{"compound": "rhombohedral Al4C3", "space_group": "R-3m", "system": "under biaxial strain of -3% in the (0001) plane", "method": "PBE", "volume [Å³ per atom]": 11.1, "measured": "unstrained Al4C3 (R-3m): volume = 11.42 Å³/atom (diffraction)"}
{"compound": "GeSiC2", "space_group": "P-6m2", "method": "PBEsol+D3(BJ)-ATM", "volume [Å³ per atom]": 13.9}
{"compound": "HfTaNbSi3", "space_group": "I4mm", "method": "SevenNet-l3i5 (machine-learned potential)", "volume [Å³ per atom]": 17.8}
{"compound": "CuAgCl2", "space_group": "P4/mmm", "method": "MACE-MPA-0+D3(BJ) (machine-learned potential)", "volume [Å³ per atom]": 18.9}
{"compound": "Co2Ni3Al5", "space_group": "Cmmm", "method": "PBEsol", "volume [Å³ per atom]": 11.5}
{"compound": "zinc blende ZnS", "method": "PBE", "volume [Å³ per atom]": 20.1, "measured": "volume = 19.78 Å³/atom (diffraction)"}
{"compound": "NiCu2Al", "space_group": "P2/m", "system": "under biaxial strain of +2.4% in the (010) plane", "method": "optB88-vdW", "volume [Å³ per atom]": 12.4}
{"compound": "HfNb2N3", "space_group": "P4/mmm", "method": "r2SCAN", "volume [Å³ per atom]": 11.0}
{"compound": "Rb2SiF6", "space_group": "Fm-3m", "method": "PBEsol+D3", "volume [Å³ per atom]": 15.5}
{"compound": "Rb2Sn2Cl3I3", "space_group": "Pmmm", "method": "PBE", "volume [Å³ per atom]": 42.2}
{"compound": "GeSi2O6", "space_group": "C2", "system": "under biaxial strain of -4.5% in the (001) plane", "method": "CHGNet 0.3.0 (machine-learned potential)", "volume [Å³ per atom]": 12.9}
{"compound": "NbWC2", "space_group": "R-3m", "method": "PET-MAD-S 1.6 (machine-learned potential)", "volume [Å³ per atom]": 10.8}
{"compound": "TlBi", "space_group": "Pm-3m", "system": "at 1.5 GPa", "method": "r2SCAN", "volume [Å³ per atom]": 29.9}
{"compound": "In7AlN8", "space_group": "P-42m", "method": "PBE", "volume [Å³ per atom]": 15.3}
{"compound": "AgCu11Al4", "space_group": "P-4m2", "system": "+1% biaxial strain in the (001) plane", "method": "EAM (force field)", "remark": "doubtful: it relaxed to a cell whose proportions differ from the given one's by over 8%", "volume [Å³ per atom]": 13.7}
{"compound": "Ga3AlAs4", "space_group": "P3m1", "method": "GFN1-xTB (tight binding)", "volume [Å³ per atom]": 23.4}
{"compound": "InAlAs2", "space_group": "P3m1", "method": "PBEsol+D3(BJ)", "volume [Å³ per atom]": 25.1}
{"compound": "HfZrCN", "space_group": "R3m", "method": "PET-OMAD-S (machine-learned potential)", "volume [Å³ per atom]": 12.0}
{"compound": "K2TaNbO6", "space_group": "P4/mmm", "method": "PBEsol", "volume [Å³ per atom]": 12.7}
{"compound": "GaBiO4", "space_group": "P3_121", "method": "PBE", "volume [Å³ per atom]": 16.9}
{"compound": "ScYAlN3", "space_group": "I4mm", "method": "PBE", "volume [Å³ per atom]": 12.0}
{"compound": "HfZr3Si8", "space_group": "Amm2", "method": "PBE", "volume [Å³ per atom]": 16.7}
{"compound": "Sr2HfGeO6", "space_group": "Fm-3m", "method": "r2SCAN", "volume [Å³ per atom]": 12.3}
{"compound": "Sc5Al2N7", "space_group": "R-3m", "method": "PET-MAD-S 1.6 (machine-learned potential)", "volume [Å³ per atom]": 10.4}
{"compound": "MgCu2-type SrAl2", "space_group": "Fd-3m", "method": "PBEsol", "volume [Å³ per atom]": 23.0}
{"compound": "Pt3Pd", "space_group": "Cmmm", "system": "under uniaxial strain of +0.5% in the [100] direction", "method": "EAM (force field)", "volume [Å³ per atom]": 14.9}
{"compound": "AgHgN", "space_group": "P-6m2", "method": "PBEsol", "volume [Å³ per atom]": 18.4}
{"compound": "TaNbVN3", "space_group": "P-6m2", "system": "P-6m2 ordering, 0% unlike pairs", "method": "r2SCAN", "volume [Å³ per atom]": 10.1}
{"compound": "TaGeSi", "space_group": "I4mm", "method": "PBE", "volume [Å³ per atom]": 15.6}
{"compound": "zinc blende CdSe", "space_group": "F-43m", "method": "PBE", "volume [Å³ per atom]": 29.9, "measured": "CdSe (P63mc): volume = 28.05 Å³/atom (diffraction)"}
{"compound": "rock salt TiC", "space_group": "Fm-3m", "method": "PW91", "volume [Å³ per atom]": 10.2, "measured": "volume = 10.13 Å³/atom (diffraction)"}
{"compound": "MgZn3O4", "space_group": "Cc", "system": "under biaxial strain of -2% in the (001) plane", "method": "PBEsol", "volume [Å³ per atom]": 11.6}